Calculated properties

BaFeO₆SbSr [No. 216]; mBEEF; theoretical Eg: 1.31 eV
paraguanajuatite (dibismuth triselenide), uniaxial [112̄0] strain of +1%; DFT (LDA); theoretical Eg: 0.26 eV; vs measured: unstrained Bi2Se3 (R-3m): band gap = 0.3 eV (298 K)
tetragonal SrTiO3 [I4/mcm]; PBE0; theoretical Eg: 4.19 eV; vs measured: band gap = 3.26 eV (perovskite, single crystal, 3 K, optical absorption)
Al₂Cd₂F₂GeO₈Si [No. 5]; DD-PBE0; theoretical Eg: 5.85 eV
CCl3F3Si [C2/m], +2.4% uniaxial strain along [100], other dimensions held; r2SCAN0; theoretical Eg: 9.00 eV
F₅GaZn [No. 71], uniaxial [100] strain of -1.5%; DFT (r2SCAN); theoretical Eg: 4.80 eV
AlCr [No. 227], biaxially strained by +3% in the (110) plane; HISS; theoretical Eg: 0.15 eV
NZr₂ [No. 141]; PBEsol+SOC; theoretical Eg: 0.00 eV
CN₄Si₂ [No. 41], uniaxial [010] strain of +0.5%; hybrid DFT (HSE06); theoretical Eg: 5.78 eV
CrMo₂O₈ [No. 164], cell parameters taken from WMo₂O₈; DFT (LDA); theoretical Eg: 0.00 eV
PbSSe₃Zn₃ [No. 156]; M05; theoretical Eg: 2.34 eV
HfPt₂S₂Se₄ [No. 156]; rev-vdW-DF2 (remark: doubtful: the gap is so narrow that the bands may be crossed or inverted); theoretical Eg: 0.07 eV
Ag₂AlCl₆Na [No. 146]; DFT (PBEsol); theoretical Eg: 2.57 eV
CoPtRu₅W₅ [No. 44], cell parameters taken from Nb₅CoRu₅Pt; hybrid DFT (HSE06); theoretical Eg: 0.00 eV
scandium monoarsenide [No. 194]; DFT (r2SCAN); theoretical Eg: 0.00 eV; vs measured: ScAs (Fm-3m): band gap = 0 eV (metallic, no gap)
Cs2GeF6 [Fm-3m]; DFT (LDA); theoretical Eg: 6.23 eV
F₁₀HfIn₂Zr [No. 8]; hybrid DFT (HSE06); theoretical Eg: 4.53 eV
Pb₇S₃Se₃Te [No. 160]; vdW-DF; theoretical Eg: 0.62 eV
COV₂ [No. 194], shear strain of +2.4% between the [0001] and [11̄00] directions; hybrid DFT (HSE06); theoretical Eg: 0.00 eV
BNi₂Pd [No. 63]; r2SCAN-L; theoretical Eg: 0.00 eV
CuPtSn₆ [No. 148], cell parameters taken from PtAgSn₆; hybrid DFT (HSE06); theoretical Eg: 0.00 eV
copper(I) chromite [No. 194], biaxially strained by -1.5% in the (0001) plane; TM; theoretical Eg: 1.24 eV; vs measured: unstrained CuCrO2 (R-3m): band gap = 3.2 eV
Ag₄In₄S₃Se₅ [No. 1], +2% biaxial strain in (001), no Poisson relaxation; DFT (r2SCAN); theoretical Eg: 0.64 eV
AgAl₂CuTe₄ [No. 39]; hybrid DFT (HSE06); theoretical Eg: 0.98 eV
S₂SeTeZn₄ [No. 121]; hybrid DFT (HSE06); theoretical Eg: 2.36 eV
C4Cl3CoO4Si [R3], -0.75% uniaxial strain along [11-20]; DD-PBE0; theoretical Eg: 7.44 eV
rorisite (CaFCl) [P4/nmm], +2.4% biaxial strain in the (001) plane; hybrid DFT (HSE06); theoretical Eg: 7.28 eV
Cu2CoI4 [Fmm2]; DFT (LDA); theoretical Eg: 0.17 eV
Au₆BiCd [No. 25]; hybrid DFT (HSE06); theoretical Eg: 0.00 eV
Mn₃O₂Sb₂Sr₂ [No. 139], spin-paired calculation; DFT (r2SCAN); theoretical Eg: 0.00 eV
Cd₂MgSSe₂ [No. 8]; DFT (PBEsol); theoretical Eg: 1.25 eV
HI₂K [No. 166]; HISS; theoretical Eg: 5.11 eV